Calculated properties

With DFT-r2SCAN, we obtain for MgRhPdZn [F-43m] an electrical resistivity at 300 K of 5 μΩ cm.

Calculations on zirconium platinum silicide (ZrPt6Si4) [P-6m2] (lattice fixed to that of ZrNi6Si4) with MACE-MPA-0 (machine-learned potential) (remark: without LO-TO splitting) yield a maximum zone-center phonon frequency (no LO-TO splitting) of 591 cm⁻¹.

With rVV10, we obtain for Y2ZnCo3 [R-3m] (remark: doubtful) an average volume per atom of 16 Å³/atom.

With r²SCAN+D4, we obtain for magnesium cadmium zinc oxide (MgCdZnO3) [P-3m1] (-1% axial strain in the [0001] direction) a lowest optical-branch frequency at the BZ center (negative for an imaginary mode) of 62.77 cm⁻¹, a mean electronic dielectric constant ε∞ of 4.406 and a mean long-wavelength refractive index of 2.099.

With DFT-PBEsol, we obtain for intermetallic TiIrBi [F-43m] an average volume per atom of 20 Å³/atom.

Calculations on CaMg3O4 [Cmmm] with DFT-HSE06 yield an average volume per atom of 10 Å³/atom.

Calculations on 3R-molybdenum diselenide [R3m] (-1% axial strain in the [11-20] direction) with HSE06+D3 yield a computed VBM–CBM gap of 1.5 eV. In experiments on MoSe2 (R3m), the optical gap is 1.54 eV (nanostructure, 1 layer, photoluminescence).

With DFT-PBEsol, we obtain for hafnium niobium carbide (HfNbC) [Fmmm] a bulk elastic modulus of 224 GPa.

With DFT-HSE06, we obtain for intermetallic Nb6RhAu [Pm-3] an average volume per atom of 17 Å³/atom.

With PET-OMat-S (machine-learned potential), we obtain for Cu2HgSSeSiTe2 [Cm] (under +2.4% shear between [001] and [010]) a total energy per atom referenced to zero strain of 1.033 meV per atom and a shear stress of 0.559 GPa.

With r²SCAN+rVV10, we obtain for magnesium vanadium iodide (MgVI4) [R-3m] (+2.4% axial strain in the [11-20] direction) a highest spin magnetic moment among all atomic sites of 2.822 Bohr magnetons.

With r²SCAN+SOC, we obtain for AsMo2P [Pmn21] a ΔHf of -0.4 eV atom⁻¹.

With optB88-vdW, we obtain for GeLi2SSe2 [Cmc21] a ΔHf of -0.9 eV atom⁻¹.

Calculations on BeTe [F-43m] (-1.2% biaxial strain in the (110) plane) with r²SCAN+D3(BJ) yield a total energy per atom referenced to zero strain of 3.310 meV per atom and a half-trace of the in-plane stress tensor (compression negative) of -1.774 GPa.

With HSE12s, we obtain for SrVP2O8 [C2/m] an average volume per atom of 13 Å³/atom.

Calculations on lanthanum titanium oxide (La4Ti3O12) [R-3] (ε_biax = +2.25% in the (0001) plane) with DFT-PBEsol yield a lowest optical-branch frequency at the BZ center (negative for an imaginary mode) of 69.43 cm⁻¹, a mean electronic dielectric constant ε∞ of 6.100, a mean long-wavelength refractive index of 2.470 and a Δn (ne − no) of -0.193.

With r²SCAN+SOC, we obtain for molybdenum rhodium silicide (MoRh6Si) [P4/mmm] a ΔHf of -0.3 eV atom⁻¹.

With PET-OMat-S (machine-learned potential), we obtain for lanthanum platinum telluride (La2PtTe) [R-3m] a bulk elastic modulus of 55 GPa.

With DFT-r2SCAN, we obtain for lutetium copper tin sulfide (LuCuSnS3) [P21/m] an electron effective mass m* of 0.51 m₀.

With r²SCAN+D3(BJ), we obtain for strontium aluminum bismuth oxide (Sr2AlBiO6) [I4/m] a ΔHf of -2.5 eV atom⁻¹.

With vdW-DF3-opt1, we obtain for C [R-3m] (+2.4% shear strain between [1-100] and [0001]) (remark: doubtful: the k-mesh, or the interpolation on it, may be too coarse; without LO-TO splitting) a maximum zone-center phonon frequency (no LO-TO splitting) of 1584 cm⁻¹. Experimentally, unstrained C (diamond, Fd-3m) has a highest zone-centre phonon of 1332 cm⁻¹ (single crystal, T2g, Raman).

Calculations on Sb4Se3 [R-3m] (+2% axial strain in the [1-100] direction) with HSE06+D3(BJ) yield a total energy per atom referenced to zero strain of 2.199 meV per atom and a uniaxial stress σ (positive in tension) of 1.345 GPa.

With MS0, we obtain for SnMoS4 [R3m] (remark: doubtful: the gap is so narrow that the bands may be inverted) an electron effective mass m* of 0.52 m₀.

With DFT-PBEsol, we obtain for NbIr3Si4 [R3] a bulk elastic modulus of 140 GPa.

With DFT-HSE06, we obtain for CsKRb2Mg4As4 [I4mm] a bulk elastic modulus of 23 GPa.

Calculations on lithium zirconium iodide (Li2ZrI6) [R-3] with DFT (LDA) yield a lowest optical-branch frequency at the BZ center (negative for an imaginary mode) of 54.25 cm⁻¹.

Calculations on CrCuTe4 [P2/m] (on the lattice of CrAuTe4) with DFT-r2SCAN yield an average nearest-neighbor distance ⟨dNN⟩ of 2.683 Å and an average distance from the Cu site to its 4 nearest neighbors of 2.592 Å.

Calculations on Br6GeRbSc [P312] with DFT-PBEsol yield an average volume per atom of 36 Å³/atom.

Calculations on potassium zinc phosphide (KZnP) [P63/mmc] with DFT-r2SCAN yield an average volume per atom of 24 Å³/atom. Measurements on it find a volume of 24.48 Å³/atom (diffraction).

With DFT-r2SCAN, we obtain for Mg2PbGePAs3 [P1] a lowest optical-branch frequency at the BZ center (negative for an imaginary mode) of 63.15 cm⁻¹.

Calculations on intermetallic Cu8Ag [I4/mmm] with PET-OMat-S (machine-learned potential) yield an average volume per atom of 12 Å³/atom.

Calculations on cesium rubidium gold iodide (Cs5RbAu4I2) [C2/m] with DFT-PBEsol yield a mean electronic dielectric constant ε∞ of 3.546 and a mean long-wavelength refractive index of 1.883.